## TlAl2AsO6 [P312]
r2SCAN results
volume: 13.9 Å³/atom

## Pb2Rb2S3 [I213]
PBEsol results
density: 4.50 g/cm³

## Ni3Se4 [Fd-3m]
r2SCAN+rVV10 results
volume: 17.3 Å³/atom
experiment: Ni3Se4 (C2/m): volume 16.79 Å³/atom (diffraction)

## Hf2MnFe4Pt [Fd-3m]
r2SCAN results
magnetic moment: 1.53 μB/atom

## PdTa2S6 [C2/m]
r2SCAN results
formation energy: -0.93 eV/atom

## LaCI [C2/m]
HSE06+D3 results
calculated band gap: 0.00 eV
experiment: band gap 0 eV (a metal, no gap)

## Mn2CoZnO4 [P-42m]
r2SCAN+U results
volume: 12.5 Å³/atom

## Ga2Zn11Ni [C2/m]
r2SCAN results
magnetic moment: 0.00 μB/atom

## InCdKAs2 [I-4m2]
HSEsol results
calculated least direct gap: 0.49 eV
density: 5.08 g/cm³
energy above competing phases: 61 meV/atom

## Rh5Mg3GdB [P2/m]
r2SCAN results
volume: 15.0 Å³/atom

## MoZnCu2Ba4O10 [Fmm2]
r2SCAN results
spin polarisation of a current along its best direction: 0.0 %
largest altermagnetic splitting: 0.00 eV
mean altermagnetic splitting: 0.000 eV

## BiLuBa2O6 [R-3]
PBE results
formation energy: -2.41 eV/atom

## LiKS [F-43m]
PBE results
formation energy: -0.95 eV/atom

## OsErSi [Cmcm]
r2SCAN results
remark: 4f moments left out
magnetic moment: 0.00 μB/atom

## Cr2TlNaO4 [C2/m]
PBE results
calculated band gap: 0.20 eV

## Ag2BaO4 [P42/mmc]
r2SCAN+rVV10 results
bulk modulus: 54 GPa